HgBa (No. 221) was studied in r2SCAN+rVV10, where its B_0 equals 30 GPa. Within r2SCAN, Sc4Zr2Si6O19N2 (C2/m) is found to have a B_0 of 177 GPa. ZrScLaBaO6 (No. 11) was studied in LDA, where its B_0 equals 171 GPa. Sc3P2S (P63/mmc) was studied in r2SCAN, where its B_0 equals 102 GPa. Within r2SCAN+rVV10, Zn2CdMg3Te6 (No. 8) is found to have a B_0 of 43 GPa. Y2Lu2C3 (No. 199) was studied in r2SCAN, where its B_0 equals 84 GPa. Within r2SCAN+U, CrGeRuO6 (P42nm) is found to have a B_0 of 237 GPa. As measured, FeMg2H6 (Fm-3m) has a bulk modulus of 75.4 GPa (powder, high-pressure synchrotron X-ray diffraction). Within r2SCAN, FeMg2H6 (No. 225) is found to have a B_0 of 87 GPa.